1. BaPt3Se4 (P4/m): DFT (r2SCAN) volume 23.2 Å3/atom
2. RhVO₄ (rhodium vanadate) (Cmmm): DFT (r2SCAN) volume 10.0 Å3/atom
3. Te₅Zr₂ (Pmm2): r2SCAN+D4 volume 33.3 Å3/atom
4. H₂Pa (Fm3̄m), non-spin-polarized: DFT (r2SCAN) volume 12.2 Å3/atom
5. AlBr₃ (aluminum bromide) (Imm2): r2SCAN+rVV10 volume 31.0 Å3/atom; vs experiment: AlBr3 (P21/c): volume 34.16 Å³/atom (293 K, diffraction)
6. RhPtP (F-43m): DFT (PBEsol) volume 14.4 Å3/atom
7. ordered Ta₀.₅Nb₁.₅O₅ (P1): DFT (r2SCAN) volume 12.1 Å3/atom
8. RhZr₂ (P6₂22): DFT (PBEsol) volume 19.2 Å3/atom
9. AgBr₄Cl₂Cs₂Ge (I4/mmm), non-spin-polarized: r2SCAN+rVV10 volume 30.0 Å3/atom
10. Ge₃Sr₅ (I4/mcm): DFT (r2SCAN) volume 32.9 Å3/atom; vs experiment: volume 32.61 Å³/atom (298 K, diffraction)
11. RuZn₃ (I4/mmm): DFT (r2SCAN) volume 13.5 Å3/atom
12. BaAg2As2 (I4/mmm): DFT (r2SCAN) volume 23.5 Å3/atom; vs experiment: volume 23.02 Å³/atom (295 K, diffraction)
13. Cu₂Si₄Sr₃ (P6̄2m): r2SCAN+rVV10 volume 22.3 Å3/atom
14. CaGeS2 (P21/m): DFT (r2SCAN) volume 26.3 Å3/atom
15. CaNb₂O₆ (calcium metaniobate) (P3̄): hybrid DFT (HSE06) volume 13.3 Å3/atom; vs experiment: CaNb2O6 (Pbcn): volume 12.41 Å³/atom (diffraction)
16. ZnPoF6 (R-3): DFT (r2SCAN) volume 14.8 Å3/atom
17. Na₃Tl₄Tm (Im3̄m): DFT (r2SCAN) volume 25.6 Å3/atom
18. Na₅O₁₆W₄Y (I4₁/a): DFT (r2SCAN) volume 13.8 Å3/atom; vs experiment: volume 14.26 Å³/atom (300 K, diffraction)
19. CdKScTe₃ (Cmmm): DFT (r2SCAN) volume 34.1 Å3/atom
20. AuLuPd₂ (P4/mmm): DFT (PBEsol) volume 16.8 Å3/atom
21. HPtSbSr (P3m1): DFT (r2SCAN) volume 20.8 Å3/atom
22. RbBF4 (Imm2): DFT (r2SCAN) volume 16.4 Å3/atom; vs experiment: RbBF4 (Pnma): volume 15.61 Å³/atom (diffraction)
23. BiClI₂ (C2/m): DFT (r2SCAN) volume 41.8 Å3/atom
24. CaNi2P2 (I4/mmm): DFT (PBEsol) volume 13.8 Å3/atom